* Al1 Cu1 Ti2 [Cmmm], Zr-for-Ti substitution (ZrTi), 12.5% Zr doping: DFT-PBEsol unit-cell parameter a 5.355 Å, lattice parameter b 7.793 Å, unit-cell parameter c 2.895 Å, mean dopant–neighbour distance over the 12 closest atoms 2.822 Å, atomic volume change ΔΩ/Ω0 2.656 %
* ordered Mg0.5Zn0.5O [R-3m], (11-20) surface plane, 9.0 Å thick layer: DFT-PBEsol calculated minimum direct band gap 1.157 eV; vs lab value: Mg0.5Zn0.5O (alloy, P63mc): band gap 4.5 eV (film)
* Ta2TiC3 [P-3m1]: DFT-PBEsol unit-cell parameter a 3.113 Å, unit-cell parameter c 7.590 Å, mass per unit volume 11.62 g/cc, average nearest-neighbor distance ⟨dNN⟩ 2.192 Å, minimum interatomic distance 2.180 Å
* YAlO3 [R-3]: DFT-PBEsol unit-cell parameter a 5.206 Å, unit-cell parameter c 14.30 Å, mass per unit volume 4.863 g/cc, average nearest-neighbor distance ⟨dNN⟩ 1.967 Å, average bond length from Al to its 6 closest atoms 1.951 Å; vs lab value: YAlO3 (perovskite, Pnma): density 5.35 g/cm³ (from unit-cell volume)
* ordered Ga0.5Al0.5N [P3m1], (11-20) surface plane, 9.5 Å thick layer: PBE0@PBE calculated minimum direct band gap 4.204 eV
* ordered InAl0.5Ga0.5O3 [R3]: DFT-r2SCAN B0 189 GPa
* ordered In0.5Ga0.5S0.5Se0.5, Pb-for-In substitution (PbIn) in a sheet, site fraction 1/9: MACE-MPA-0 (machine-learned potential) ΔE_sub 1.06 eV
* Pt2Sn3 [P63/mmc], (0001) surface, 19.5 Å film: DFT-PBE (remark: doubtful: it includes the strain energy of another functional's geometry) surface energy per unit area 0.66 J m⁻²
* LaNiBN [P4/nmm], (100) surface, 5.6 Å film: DFT-PBE surface energy per unit area 1.53 J m⁻²
* ordered Sn0.125Si0.375Ge0.5 [P-43m], Mg-for-Sn substitution (MgSn), site fraction 1/4: DFT-r2SCAN (remark: doubtful: the moment doesn't fit the electron count, so bands are partly filled on this k-mesh) calculated electronic gap between occupied and empty levels 0.000 eV
* cinnabar mercuric telluride, neutral F interstitial (F_i), Te-rich chemical potentials, 24 atoms per supercell, biaxial ε∥ = +2.25% in (0001): r2SCAN+D4 (remark: doubtful: it includes the strain energy of another functional's geometry) ΔEf -1.46 eV
* Ge1 Si1 W1 [C2/m], (100) surface plane, 8.0 Å thick layer: DFT-r2SCAN near-Fermi-level density of states (DOS, window half-width ≈ 0.2 eV) 0.534 states/eV per atom
* Al4 Cu1 Zn1 [I422], (100) surface plane, 6.1 Å thick layer: DFT-PBEsol workfunction 4.37 eV
* ordered Mg0.5Zn0.5GeO3 [Pmc21]: DFT-PBE unit-cell parameter a 7.397 Å, lattice parameter b 5.055 Å, unit-cell parameter c 5.155 Å
* Mn1 O4 Ru1 [Cmmm]: DFT-PBEsol (remark: doubtful) unit-cell parameter a 6.280 Å, lattice parameter b 6.371 Å, unit-cell parameter c 2.913 Å
* Ge1 S1 Se1, two-dimensional structure: DFT-HSE06 (remark: doubtful) conduction band minimum below the vacuum level 5.78 eV
* beta-silicon nitride, (0001) surface plane, 5.9 Å thick layer: LAK (remark: doubtful: it includes the strain energy of another functional's geometry) surface energy per unit area 2.86 J m⁻²; vs lab value: Si3N4 (phase not stated): mean surface energy 1.8 J/m² (clean powder)
* ordered CdTe0.75S0.25 [P-43m]: RPBE+D3 calculated VBM–CBM gap 0.70 eV
* CuPt-ordered InAlP2 [R3m]: HSE06@PBE calculated VBM–CBM gap 2.10 eV; vs lab value: In0.5Al0.5P (zincblende random alloy, F-43m): smallest direct gap 2.6 eV (film, low-temperature optical absorption)
* Co1 Ni3 Si4 [P21/m]: DFT-PBE unit-cell parameter a 7.686 Å, lattice parameter b 3.282 Å, unit-cell parameter c 7.709 Å, mass per unit volume 5.957 g/cc, average nearest-neighbor distance ⟨dNN⟩ 2.279 Å, conventional unit-cell parameter β 95.32 deg
* Re1 W2 [Fmmm], (001) surface plane, 19.8 Å thick layer: revPBE (remark: doubtful: it includes the strain energy of another functional's geometry) surface energy per unit area 3.27 J m⁻²
* Co2Al5 [C2/m], (100) surface, 8.4 Å film: MACE-MPA-0 (machine-learned potential) surface energy per unit area 1.42 J m⁻²
* S1 Se1 W1 [P-3m1], two-dimensional structure, 5-layer: PBE+D3(BJ) calculated minimum direct band gap 1.724 eV; vs lab value: S1 Se1 W1 (alloy, P63/mmc): optical gap 1.77 eV (1 layer, micro-photoluminescence peak)
* CuPt-ordered In2PAs [R3m]: DFT-PBEsol ΔEf -0.21 eV per atom
* C1 Hf1 Si1 Ti1 [Pmn21], (100) surface plane, 7.6 Å thick layer: DFT-r2SCAN workfunction 3.16 eV
* O13 Pb4 Sb2 Ti2 [Imm2]: DFT-HSE06 calculated largest energy gap near the Fermi level 2.301 eV, calculated electronic gap between occupied and empty levels 2.301 eV
* CoNi3Si8 [Pmmm]: BLYP (remark: doubtful) near-Fermi-level density of states (DOS, window half-width ≈ 0.4 eV) 0.192 states/eV per atom
* yttrium mononitride [P63/mmc], Si-for-N substitution (SiN), site fraction 1/24: DFT-r2SCAN unit-cell parameter a 4.056 Å, unit-cell parameter c 4.935 Å, mean dopant–neighbour distance over the 5 closest atoms 2.636 Å, atomic volume change ΔΩ/Ω0 2.520 %
* Si2N2O [Cmc21], (010) surface, 11.1 Å film: DFT (LDA) IP 6.86 eV
* ordered Hf0.5Zr0.5C [P4/mmm], (110) surface plane, 4.7 Å thick layer: PW91 (remark: doubtful: it includes the strain energy of another functional's geometry) surface energy per unit area 1.82 J m⁻²
* palladium diselenide [Pa-3], Sb-for-Se substitution (SbSe), 12.5% Sb doping: rev-vdW-DF2 near-Fermi-level density of states (DOS, window half-width ≈ 0.4 eV) 0.553 states/eV per atom
* ordered Ta0.5Nb0.5C [P-6m2], (11-20) surface plane, 9.2 Å thick layer: DFT-PBE workfunction 4.06 eV